First-principles data

Ti3VCrN5 (space group R3m) was studied in AM05, where its density of electronic states g(E) within roughly 0.2 eV on either side of the Fermi level equals 0.503 states/eV per atom, its spin polarization near EF equals 5.48 % and its largest atomic spin magnetic moment equals 2.037 μ_B.
Within DFT-PBEsol, La2Al2Pb3Ge (space group P3m1) is found to have an average volume per atom of 27.5 A^3/atom.
lithium iron dioxide (space group I4_1/amd) (parallel magnetic moments) was studied in MS0 (remark: doubtful), where its magnetic moment per atom equals 0.78 μ_B/atom.
MgSbSe3 (space group R-3) was studied in GLLB-SC, where its calculated lowest direct bandgap equals 2.177 eV.
Within PET-OMat-S (machine-learned potential), PdP2 (space group Pa-3) (on the lattice of NiP2) is found to have an arithmetic mean of the Voigt and Reuss shear moduli of 111.4 GPa, a VRH Young's modulus of 297.0 GPa, an elastic stiffness coefficient c11 of 513.7 GPa, an elastic stiffness coefficient c12 of 188.8 GPa, an elastic stiffness coefficient c44 of 86.15 GPa and a Poisson's ratio (Voigt–Reuss–Hill average) of 0.333.
Within r2SCAN+D3(BJ), CH7N7O4 (space group Pc) (ε_biax = +1.5% in the (001) plane, all other strains zero) is found to have a calculated bandgap energy of 2.77 eV.
V2CoNi2Si4 (space group P3m1) was studied in SCAN, where its magnetic moment per atom equals 0.17 μ_B/atom.
Within MACE-MPA-0 (machine-learned potential), InZrN2 (space group Fd-3m) is found to have a ΔHf of -0.51 eV atom⁻¹.
Within r2SCAN+rVV10, MnNiSeS3 (space group Cm) is found to have a magnetic moment per atom of 0.44 μ_B/atom.
ScSeS (space group P-1) was studied in WC (remark: doubtful: it includes the strain energy of another functional's geometry), where its ΔHf equals -1.55 eV atom⁻¹.
Within r2SCAN+rVV10, CO2 (space group Pbcn) (at 4.5 GPa) is found to have an average volume per atom of 11.1 A^3/atom. Experiment gives CO2 (Pa-3) at ambient pressure a volume of 14.82 Å³/atom (150 K, diffraction).
La3In4Ge2 (space group C2/m) (-1.5% (001) biaxial strain) was studied in DFT (r2SCAN), where its average volume per atom equals 27.2 A^3/atom.